Crystal	Symmetry	System	measured	Method	Remark	Result
SnZn₄O₅	#44	-	-	MACE-MPA-0 (machine-learned potential)	-	lowest Γ-point phonon frequency excluding acoustic modes (imaginary reported as negative) 48.32 1/cm
Pd₂GeBi	#8	-	-	PET-MAD-S 1.6 (machine-learned potential)	-	lowest Γ-point phonon frequency excluding acoustic modes (imaginary reported as negative) -45.57 1/cm
cubic perovskite barium zirconate	-	under 4 GPa pressure	-	PBEsol	doubtful	lowest Γ-point phonon frequency excluding acoustic modes (imaginary reported as negative) 98.57 1/cm
CSi3O8	P3m1	-	-	MACE-MPA-0 (machine-learned potential)	-	lowest Γ-point phonon frequency excluding acoustic modes (imaginary reported as negative) -200.7 1/cm
ordered Sn₀.₁Si₀.₄Ge₀.₅	#119	ε_biax = -3.6% in the (001) plane	-	PBE	-	lowest Γ-point phonon frequency excluding acoustic modes (imaginary reported as negative) 47.35 1/cm
La₂ScTiO₆	#123	-	-	MACE-MPA-0 (machine-learned potential)	-	lowest Γ-point phonon frequency excluding acoustic modes (imaginary reported as negative) -114.0 1/cm
ordered In₀.₅Ga₀.₅Sb	#156	-	-	PBEsol	-	lowest Γ-point phonon frequency excluding acoustic modes (imaginary reported as negative) 30.55 1/cm
PbMg₃S₂Se₂	#65	-	-	PET-OMat-S (machine-learned potential)	-	lowest Γ-point phonon frequency excluding acoustic modes (imaginary reported as negative) -52.79 1/cm
CoCuAl₂	#187	-	-	PBE	-	lowest Γ-point phonon frequency excluding acoustic modes (imaginary reported as negative) 110.1 1/cm
CsTlBr₂	#164	-	-	PBEsol	-	lowest Γ-point phonon frequency excluding acoustic modes (imaginary reported as negative) 29.06 1/cm
TiVSi2	Pmmm	-	-	PET-MAD-S 1.6 (machine-learned potential)	-	lowest Γ-point phonon frequency excluding acoustic modes (imaginary reported as negative) 87.24 1/cm
K₂ZnSiSe₄	#82	-	-	PET-MAD-S 1.6 (machine-learned potential)	-	lowest Γ-point phonon frequency excluding acoustic modes (imaginary reported as negative) 47.41 1/cm
CdHgSSe	#160	-3% biaxial strain parallel to (0001), zero out-of-plane strain	-	Stillinger-Weber (force field)	-	lowest Γ-point phonon frequency excluding acoustic modes (imaginary reported as negative) 65.63 1/cm
Au₂PbGeSe₄	#82	-	-	PET-MAD-S 1.6 (machine-learned potential)	-	lowest Γ-point phonon frequency excluding acoustic modes (imaginary reported as negative) -39.06 1/cm
SnGe	C2/m	+3% biaxial strain in the (010) plane	-	GFN1-xTB (tight binding)	doubtful: it relaxed to a cell whose proportions differ from the given one's by over 8%	lowest Γ-point phonon frequency excluding acoustic modes (imaginary reported as negative) 44.85 1/cm
LaZrGa₂Pb₂	#38	-	-	PET-OMat-S (machine-learned potential)	-	lowest Γ-point phonon frequency excluding acoustic modes (imaginary reported as negative) 31.58 1/cm
GeSc₂SeTe₃	#44	-	-	PET-OMat-S (machine-learned potential)	-	lowest Γ-point phonon frequency excluding acoustic modes (imaginary reported as negative) -60.48 1/cm
HgZnS2	P63mc	-	-	PBEsol	-	lowest Γ-point phonon frequency excluding acoustic modes (imaginary reported as negative) 25.67 1/cm
ordered W₀.₅Mo₀.₅	#65	-	-	PET-OMat-S (machine-learned potential)	-	lowest Γ-point phonon frequency excluding acoustic modes (imaginary reported as negative) 137.4 1/cm
1T-titanium diselenide	#164	-3.6% biaxial strain parallel to (0001), zero out-of-plane strain	-	PBE+D3(BJ)	-	lowest Γ-point phonon frequency excluding acoustic modes (imaginary reported as negative) 143.8 1/cm
RuCoNiSi₆	#156	-	-	SevenNet-l3i5 (machine-learned potential)	-	lowest Γ-point phonon frequency excluding acoustic modes (imaginary reported as negative) 79.90 1/cm
ordered Ta₀.₅Nb₀.₅C	#59	-	-	SevenNet-l3i5 (machine-learned potential)	-	lowest Γ-point phonon frequency excluding acoustic modes (imaginary reported as negative) 66.71 1/cm
Ca₄Au₂PbBi	#166	-	-	PET-OMAD-S (machine-learned potential)	-	lowest Γ-point phonon frequency excluding acoustic modes (imaginary reported as negative) 31.64 1/cm
LiCa3MgB3N6	R-3m	+3.6% biaxial strain in the (0001) plane	-	r²SCAN	-	lowest Γ-point phonon frequency excluding acoustic modes (imaginary reported as negative) 90.37 1/cm; mean electronic dielectric constant ε_∞ 4.100; zero-frequency electronic refractive index (directional average) 2.025; refractive index difference n_e − n_o -0.033
Au₃Zn	#166	-	-	PET-OMat-S (machine-learned potential)	-	lowest Γ-point phonon frequency excluding acoustic modes (imaginary reported as negative) 40.81 1/cm
Sn2SSe	P3m1	-	-	PBEsol	-	lowest Γ-point phonon frequency excluding acoustic modes (imaginary reported as negative) 45.90 1/cm
KLiTe	#129	ε_biax = -2% in the (001) plane	-	SevenNet-l3i5 (machine-learned potential)	-	lowest Γ-point phonon frequency excluding acoustic modes (imaginary reported as negative) 58.66 1/cm
Li₂PdSe₂	#71	-	-	r²SCAN	-	lowest Γ-point phonon frequency excluding acoustic modes (imaginary reported as negative) 31.22 1/cm
HgZnSeTe	P2	-	-	PBEsol	-	lowest Γ-point phonon frequency excluding acoustic modes (imaginary reported as negative) 21.46 1/cm
petedunnite (CaZnSi₂O₆)	#15	-	refractive index = 1.72 (powder, at 589 nm, middle principal value, optical microscopy)	PBEsol	-	lowest Γ-point phonon frequency excluding acoustic modes (imaginary reported as negative) 103.6 1/cm; mean electronic dielectric constant ε_∞ 3.307; zero-frequency electronic refractive index (directional average) 1.819
ordered Sn₀.₁₂₅Si₀.₃₇₅Ge₀.₅	#38	ε_biax = -2% in the (001) plane	-	PBE	-	lowest Γ-point phonon frequency excluding acoustic modes (imaginary reported as negative) 40.52 1/cm
Ga₅AlN₆	#146	-	-	PET-OMat-S (machine-learned potential)	-	lowest Γ-point phonon frequency excluding acoustic modes (imaginary reported as negative) 148.3 1/cm